DFT results

Calculations on tetragonal Ni6SnAs in P4/mmm with PET-OMat-S (machine-learned potential) yield an E_form of -0.17 eV per atom.
Calculations on tetragonal CaZr2Pd2 in I4/mmm with r2SCAN+SOC yield a cell volume per atom of 23.2 Å3/atom.
Calculations on rhombohedral Y2In2GaN5 in R-3m with PBEsol yield a Debye temperature from elastic constants of 448.7 K.
With PBEsol, we obtain for monoclinic Sr3Al2As4 in C2/c (+1.5% biaxial strain in the (100) plane, other dimensions held) a theoretical band gap of 1.11 eV.
With HSE06+D3(BJ), we obtain for 1T-TiTe2 a lowest zone-centre optic mode frequency (negative when imaginary) of 112.5 cm⁻¹.
With PET-OMat-S (machine-learned potential), we obtain for trigonal BaPtTeO6 in P312 a lowest zone-centre optic mode frequency (negative when imaginary) of 86.68 cm⁻¹.
Calculations on Cd3SbClI2 in Pm with r²SCAN yield a hole eff. mass (directional harmonic avg.) of 0.262 m0.
With PBEsol, we obtain for tetragonal Lu2PtAg in P4/mmm an electrical resistivity at 300 K of 17.5 uOhm cm.
Calculations on tetragonal PtAu4 in I4/m (+0.75% biaxial strain in the (100) plane) with HSE06 yield an electronic density of states near the Fermi level (within about 0.2 eV) of 0.265 states/eV per atom, a strain energy per atom of 0.879 meV per atom and a mean biaxial stress (tension positive) of 0.944 GPa.
Calculations on Rb2GaScO4 in P2/m with HSE06 yield an average electron effective mass of 0.35 m0.
With PBEsol, we obtain for rhombohedral B2AsSb in R3m a cell volume per atom of 15.8 Å3/atom.
With HSE06, we obtain for monoclinic CaLaLiS3 in C2/m (on the lattice of CaYLiS3) a theoretical direct band gap of 2.446 eV.
With WC, we obtain for rhombohedral KN3 in R-3m a cell volume per atom of 20.7 Å3/atom. Experiment gives KN3 (I4/mcm) a volume of 16.62 Å³/atom (diffraction).
With r²SCAN, we obtain for monoclinic TaMo5 in P2/m (-2% uniaxial strain along [100]) (remark: without LO-TO splitting) a highest optical phonon frequency at Γ of 277 cm⁻¹.
Calculations on NbIrIn in P-62m with r²SCAN yield an E_form of -0.36 eV per atom.
With PBEsol, we obtain for Ag3Al in P63/mmc an ab-plane electron-phonon resistivity at room temperature of 7.034 uOhm cm, a c-axis ρe-ph at room temperature of 5.107 uOhm cm, an electron-phonon interaction constant lambda of 0.339 and an electron MFP at room temperature of 15.90 nm. Experiment gives Ag3Al (P4332) a resistivity of 36.4 μΩ cm (298 K) and a resistivity of 36.4 μΩ cm (298 K, printed as conductivity).